DFT results

According to r²SCAN, a (100)-oriented MgHf₂Ni₂ surface (space group P4/mbm, #127) (3.6 Å film) has a calculated energy band gap of 0.00 eV.
According to AM05, a (110)-oriented face-centered cubic ruthenium metal surface (8.0 Å film) has an electronic DOS in a window of about ±0.2 eV centered on the Fermi energy of 1.185 states/eV per atom.
According to HSE06, Ru₂CoNiGe₄ (space group Cm, #8) has a calculated energy band gap of 0.00 eV.
At the r²SCAN level, a (110)-oriented Mg₄Rh₅Ge surface (space group P4/mmm, #123) (4.3 Å film) shows a surface energy σ of 1.60 J/m^2.
At the v2-sregTM level, MgScPt (space group Pnma) shows an electronic DOS in a window of about ±0.4 eV centered on the Fermi energy of 0.625 states/eV per atom.
At the r²SCAN level, SmNi₂Sb₂ (space group P4/nmm, #129) (remark: not the ground state) shows a magnetic moment of 1.14 μ_B/atom.
According to MACE-MPA-0 (machine-learned potential), a neutral vacancy on the oxygen sublattice (V_O) (site 5 of 5) in a sheet of B₂S₂O₉ (52-atom cell, from the pure elements) (remark: doubtful: the cell isn't fully relaxed) has a defect formation enthalpy ΔHf of 1.92 eV.
According to PBEsol, Cs₄MgAsP (space group R3m, #160) has a volume of 45.4 Å³/atom.
At the r²SCAN level, a (100)-oriented FeRhCo₂ surface (space group I4̄m2, #119) (5.4 Å film) shows a surface energy σ of 2.33 J/m^2.
At the rVV10 level, TaTiNb4Ge4 (space group P4/m) (remark: doubtful: it includes the strain energy of another functional's geometry) shows an E_mix (ref. TiNb₂Ge₂ and TaNb₂Ge₂, both P4/mbm) of -3.624 meV per atom.
At the r²SCAN+D3(BJ) level, a 2D sheet of Ga₂SeS (space group Imm2, #44) (1 layer) shows an ionization energy of 6.23 eV.
At the PBEsol level, a (100)-oriented MgScZr surface (space group I4mm, #107) (8.0 Å film) shows a surface energy σ of 1.51 J/m^2.
At the evGW@r²SCAN level, a silicon dopant on an oxygen site (Si_O) (3-fold site) in hafnium dioxide (space group Pca2₁, #29) (1 in 16) shows a calculated maximum bandgap in the neighbourhood of the Fermi energy of 3.288 eV and a calculated E_gap (HOMO-LUMO) of 3.288 eV. In the lab, undoped HfO2 (phase not stated) shows a band gap of 5.8 eV (approximate).
According to r²SCAN, a neutral vacancy on the tin sublattice (V_Sn) in Ti₆Sn₂O (space group Fm3̄m, #225) (36-atom cell, from the pure elements) has a defect formation enthalpy ΔHf of 2.91 eV.
At the HSE06 level, a (101̄0) slab of triberyllium dinitride (about 7 Å thick) shows an ionization energy of 5.74 eV.
According to PET-OMAD-S (machine-learned potential), Nb₄B₇C (space group P6̄m2, #187) (remark: doubtful: the cell and its end members may not have kept one structure) has an E_mix (ref. NbB₂ and NbC₂, both P63/mmc) of -21.29 meV per atom.
At the EV93 level, a (311)-oriented L12 Pd₃Sn surface (7.2 Å film) shows a work function of 3.92 eV.
At the DD-r²SCANH level, Ir substituting for V in LuVO4 (space group C2/c) (1 in 4) shows a calculated maximum bandgap in the neighbourhood of the Fermi energy of 2.319 eV, a calculated E_gap (HOMO-LUMO) of 2.319 eV, a total spin magnetic moment of the cell of 2 Bohr magnetons and a maximum site-projected spin moment of 1.176 Bohr magnetons. Measurements on undoped LuVO4 (I41/amd) find a band gap of 3.87 eV (luminescence excitation spectra).
At the MACE-MPA-0 (machine-learned potential) level, Ti₃Cu₂AgAl₉ (space group R3, #146) shows a formation energy from the elements of -0.09 eV atom⁻¹.
According to HSE06, a (110)-oriented Sn₅S₆ surface (space group C2/m, #12) (11.8 Å film) (remark: doubtful: the cells may differ in a second way, such as a distortion that only some of them made, so their differences needn't come from the stated change) has a conduction band minimum below the vacuum level of 4.05 eV.
According to HSE06, a neutral vacancy on the zinc sublattice (V_Zn) (next to 8 Ni and 4 Zn) in Ni₆AuZn₅ (space group P2/m, #10) (24-atom cell) has an electronic DOS in a window of about ±0.4 eV centered on the Fermi energy of 0.301 states/eV per atom.
According to HSE12, a tin dopant on a molybdenum site (Sn_Mo) in tetragonal strontium molybdate(VI) (1 in 4) has a calculated E_gap (HOMO-LUMO) of 2.813 eV, a total spin magnetic moment of the cell of 2 Bohr magnetons and a maximum site-projected spin moment of 0.742 Bohr magnetons.
According to r²SCAN, Zn₂PAs₃ (space group Cmc2₁, #36) has a formation energy from the elements of -0.15 eV atom⁻¹.
According to MACE-MPA-0 (machine-learned potential), ScMoO2 (space group R-3m) has a volume of 14.4 Å³/atom.